Calculated properties

Task: estimate the MACE-MPA-0 (machine-learned potential) result for CN2NbTa2 (#6).
Answer: shear modulus (Hill average) 83.16 GPa, Young's modulus (Hill average) 226.3 GPa, Poisson's ratio (Hill average) 0.361, longitudinal speed of sound in a polycrystal 5.708 km/s, transverse speed of sound in a polycrystal 2.663 km/s and elastic Debye temperature 393.5 K

Task: estimate the PBE0@PBE result for AlB4N3P2 (#8).
Answer: calculated smallest direct gap 3.011 eV

Measurements on NZr (Fm-3m) find a C44 of 138 GPa (295 K, neutron scattering), a Poisson's ratio of 0.25 and a Debye temperature of 515 K (calorimetric).
Q: What does GGA-PBE give for rock salt NZr?
A: The elastic constant C44 is 119.0 GPa, the Poisson's ratio (Hill average) is 0.249, the longitudinal speed of sound in a polycrystal is 7.921 km/s, the transverse speed of sound in a polycrystal is 4.580 km/s and the elastic Debye temperature is 657.9 K.

Q: What does SevenNet-l3i5 (machine-learned potential) give for the magnesium cadmium calcium selenide Mg2CdCaSe4 (#8) (+3% biaxial strain in the (001) plane)?
A: The energy relative to the unstrained cell is 8.402 meV/atom and the mean in-plane stress, positive in tension is 1.484 GPa.

Task: estimate the rSCAN result for CGeSiSn (#25) (remark: doubtful: it includes the strain energy of another functional's geometry).
Answer: energy of formation 0.45 eV per atom

Task: estimate the PET-MAD-S 1.6 (machine-learned potential) result for the lead mercury telluride PbHgTe2 (#166).
Answer: shear modulus (Hill average) 5.44 GPa, Young's modulus (Hill average) 15.68 GPa, elastic constant C11 56.52 GPa, elastic constant C12 40.35 GPa, elastic constant C13 34.82 GPa and elastic constant C33 60.38 GPa

Task: estimate the r²SCAN result for 6H-Ba3CoIr2O9.
Answer: net moment 0.00 μB per atom

Q: What does LDA give for Al3As2P (#119)?
A: The lowest optical phonon at the zone centre (negative if imaginary) is 92.37 cm⁻¹.

Measurements on unstrained MgSb2O6 (P42/mnm) find a band gap of 4.05 eV (powder, UV-vis diffuse reflectance).
Q: What does PBE0@PBE give for MgSb2O6 (P42/mnm) (+3% biaxial strain in the (001) plane)?
A: The calculated band gap is 3.19 eV.

Task: estimate the PW91 result for ordered Si0.5Ge0.5 (#44) (-0.8% uniaxial strain along [100]).
Answer: hole mass (harmonic mean over directions) 0.143 m_e

Task: estimate the SevenNet-0+D3(BJ) (machine-learned potential) result for Cd5PbS3Se3 (#8) (remark: without LO-TO splitting).
Answer: top optical phonon 265 cm⁻¹

Q: What does PBE0 give for In2AlSbAs2 (I-4m2) (-3% biaxial strain in the (001) plane)?
A: The calculated smallest direct gap is 1.037 eV.

Task: estimate the HSE06@PBE result for ordered Hf0.5Zr0.5O2 (#7) (-1% uniaxial strain along [010]).
Answer: calculated smallest direct gap 6.173 eV

Q: What does GGA-PBEsol give for the Li-Ag compound LiAg7 (#225)?
A: The Poisson's ratio (Hill average) is 0.340, the longitudinal speed of sound in a polycrystal is 3.953 km/s, the transverse speed of sound in a polycrystal is 1.947 km/s and the elastic Debye temperature is 256.4 K.

Task: estimate the PET-OMat-S (machine-learned potential) result for the barium strontium chromium oxide BaSrCr2O6 (#225) (+3% biaxial strain in the (001) plane).
Answer: energy relative to the unstrained cell 10.46 meV/atom and mean in-plane stress, positive in tension 5.073 GPa

Q: What does GGA-PBE give for the scandium lead tantalum oxide ScPb2TaO6 (#25) (-3% uniaxial strain along [100])?
A: The volume is 14.5 Å³ per atom.

Q: What does GGA-PBEsol give for GaIn2P2Sb (#156)?
A: The lowest optical phonon at the zone centre (negative if imaginary) is 42.89 cm⁻¹.

Task: estimate the r²SCAN result for Br8SbV (#3) (-3% biaxial strain in the (010) plane).
Answer: calculated band gap 0.22 eV

Q: What does r²SCAN give for the Hf-Ta compound HfTa2 (#227)?
A: The density of states within about 0.2 eV of the Fermi level is 2.208 states/eV per atom.

Q: What does GGA-PBE give for NiAl (Cmcm)?
A: The density of states within about 0.2 eV of the Fermi level is 0.420 states/eV per atom and the mean Fermi velocity is 6.136 10⁵ m/s.

In experiments on O3W (P21/c), the formation enthalpy is -842.9 kJ/mol.
Q: What does GGA-PBEsol give for tetragonal O3W (#129) (remark: doubtful: it includes the strain energy of another functional's geometry)?
A: The energy of formation is -2.19 eV per atom.

Q: What does SevenNet-0 (machine-learned potential) give for a two-dimensional crystal of tungsten selenide WSe2?
A: The lowest optical phonon at the zone centre (negative if imaginary) is 115.2 cm⁻¹.

Experiment gives MnNi2Sb (Fm-3m) a volume of 13.50 Å³/atom (diffraction).
Task: estimate the GGA-PBE result for Heusler MnNi2Sb.
Answer: volume 13.9 Å³ per atom

Q: What does HSE06@PBE give for MgHgI4 (P-4m2) (+1.5% biaxial strain in the (001) plane)?
A: The calculated smallest direct gap is 2.648 eV.

Q: What does GGA-PBE give for TiV2NbO8 (Pmmm) (+1.6% uniaxial strain along [100])?
A: The density of states within about 0.4 eV of the Fermi level is 0.504 states/eV per atom, the spin polarisation near the Fermi level is 81.31 %, the largest spin moment on one atom is 1.354 μB, the energy relative to the unstrained cell is 2.588 meV/atom and the uniaxial stress, positive in tension is 4.617 GPa.

Q: What does PBE+D3(BJ) give for ordered WSe1.25Te0.75 (#8)?
A: The lattice constant a is 27.04 Å, the lattice constant b is 3.359 Å, the lattice constant c is 5.813 Å, the density is 9.744 g/cm³, the mean distance to the nearest neighbour is 2.583 Å and the β of the conventional cell is 102.4 °.

Q: What does MACE-MPA-0 (machine-learned potential) give for the Au-Ag compound AuAg4 (#68)?
A: The lowest optical phonon at the zone centre (negative if imaginary) is -34.43 cm⁻¹.

Task: estimate the r²SCAN+rVV10 result for h-BN (P63/mmc) (-1% uniaxial strain along [1-100]) (remark: doubtful).
Answer: hole mass (harmonic mean over directions) 0.982 m_e

When Ba2BiTaO6 (R-3) is measured, the band gap is 3.2 eV (film, 40 nm, optical absorption).
Task: estimate the HSE06@PBE result for the barium bismuth tantalum oxide Ba2BiTaO6 (#38).
Answer: calculated smallest direct gap 1.416 eV

Q: What does PET-OMAD-S (machine-learned potential) give for the titanium indium aluminum nitride Ti4InAlN2 (#187) (+1.2% biaxial strain in the (11-20) plane)?
A: The volume is 13.7 Å³ per atom.

Q: What does PET-OMAD-S (machine-learned potential) give for the Zr-V-W compound ZrVW (#74) (+2.4% biaxial strain in the (010) plane)?
A: The volume is 17.3 Å³ per atom.

Q: What does r²SCAN give for In6P2As3Sb (P3m1) (+2% biaxial strain in the (0001) plane)?
A: The lattice constant a is 4.057 Å, the lattice constant c is 19.83 Å, the density is 6.445 g/cm³, the mean distance to the nearest neighbour is 2.804 Å, the shortest distance from Sb to its first shell of neighbours is 3.085 Å and the longest distance from Sb to its first shell of neighbours is 3.126 Å.